Calculated properties

Q: What does DFT-HSE06 give for half-Heusler NiSnTi?
A: The elastic constant C33 is 248 GPa, the elastic constant C44 is 75.1 GPa and the elastic constant C66 is 75.1 GPa.

Task: estimate the DFT-HSE06 result for B2 ZrCo (Pm-3m).
Answer: net magnetic moment 0.49 μB per atom

Task: estimate the DFT-PBE result for delafossite AlCuO₂ (R3̄m, no. 166).
Answer: volume 10.2 Å³ per atom
Experimentally, it has a volume of 10.04 Å³/atom (diffraction).

Task: estimate the rVV10 result for HfAu2 (I4/mmm).
Answer: volume 19.2 Å³ per atom

Q: What does G0W0@HSE06 give for Fe2GeO4 (Fd-3m) (on the r2SCAN+U structure)?
A: The calculated least direct gap is 2.57 eV.
Experiment gives it an optical gap of 2.3 eV (spinel, single crystal, approximate, optical absorption edge).

Task: estimate the BEEF-vdW result for orthorhombic C₂Cr₃ (Pnma, no. 62).
Answer: bulk modulus 316 GPa
Experimentally, it has a bulk modulus of 319 GPa (polycrystal, ultrasonic interferometry).

Task: estimate the OFR2 result for cubic CdS₄Yb₂ (Fd3̄m, no. 227).
Answer: spin moment of Yb 0.54 μB

Q: What does DFT-r2SCAN give for Sr-åkermanite (MgO₇Si₂Sr₂)?
A: The formation energy is -3.26 eV per atom.
Experiment gives it a formation enthalpy of -921.74 kcal/mol (298 K).

Task: estimate the r2SCAN+rVV10 result for LaFe4Sb12 (Im-3).
Answer: volume 22.4 Å³ per atom

Q: What does DFT-r2SCAN give for β-GaLiO₂?
A: The lattice constant a is 5.394 Å, the lattice constant b is 6.350 Å and the lattice constant c is 5.007 Å.
Experiment gives it a = 5.406, c = 5.013 Å (on the paper's own axes).

Task: estimate the PBE+U result for chalcopyrite As₂GeMn.
Answer: spin moment of Mn 4.37 μB

Task: estimate the DFT-HSE06 result for CsGdZnTe3 (Cmcm).
Answer: spin moment of Gd 7.04 μB

Q: What does HSEsol give for MgFe2O4 (Imma) (remark: the highest polar mode's)?
A: The TO phonon at Γ is 707 cm⁻¹.

Q: What does DFT-r2SCAN give for half-Heusler HfNiSn (F-43m)?
A: The volume is 18.6 Å³ per atom.
Experiment gives it a volume of 18.76 Å³/atom (diffraction).

Task: estimate the DFT-HSE06 result for orthorhombic Be₄H₂O₉Si₂ (Cmc2₁, no. 36).
Answer: calculated least direct gap 7.89 eV

Q: What does BEEF-vdW give for CrSi (P213)?
A: The formation energy is -0.26 eV per atom.
Experiment gives it a formation enthalpy of -15 kcal/mol (298 K).

Task: estimate the PBE+U result for V2CAs (P63/mmc).
Answer: volume 12.5 Å³ per atom

Task: estimate the vdW-DF3-opt2 result for RbAuI3 (C2/m).
Answer: lattice constant a 13.201 Å, lattice constant b 7.883 Å, lattice constant c 8.591 Å and cell angle β 118.26 degrees
In experiments on it, a = 13.447, b = 7.873, c = 8.767 Å (single crystal, 200 K, single-crystal X-ray diffraction, on the paper's own axes).

Q: What does optB88-vdW give for cubic MnO₄V₂ (Fd3̄m, no. 227)?
A: The lattice constant a is 8.455 Å.
In experiments on it, a = 8.52 Å (cubic spinel, 298 K).

Task: estimate the BLYP result for Ba3Cr2O8 (R-3m).
Answer: spin moment of Cr 0.73 μB

Q: What does HSEsol give for monoclinic B₂O₁₀Pb₄S (P2₁/c, no. 14)?
A: The calculated least direct gap is 4.29 eV.
In the lab, it shows a band gap of 4.03 eV (monoclinic).

Task: estimate the DFT-r2SCAN result for NaYTe4O10 (P42/nbc).
Answer: volume 16.9 Å³ per atom
When it is measured, the volume is 16.82 Å³/atom (298 K, diffraction).

Q: What does r2SCAN+rVV10 give for trigonal FeI₂ (P3̄m1, no. 164)?
A: The lattice constant a is 4.034 Å and the lattice constant c is 6.744 Å.
Experimentally, it has a = 4.04, c = 6.75 Å (CdI2 type).

Task: estimate the r2SCAN+D4 result for tetragonal Au₂Tm (I4/mmm, no. 139).
Answer: lattice constant a 3.656 Å and lattice constant c 8.888 Å
As measured, Au2Tm (I4/mmm) has a = 3.648, c = 8.9 Å (MoSi2 type).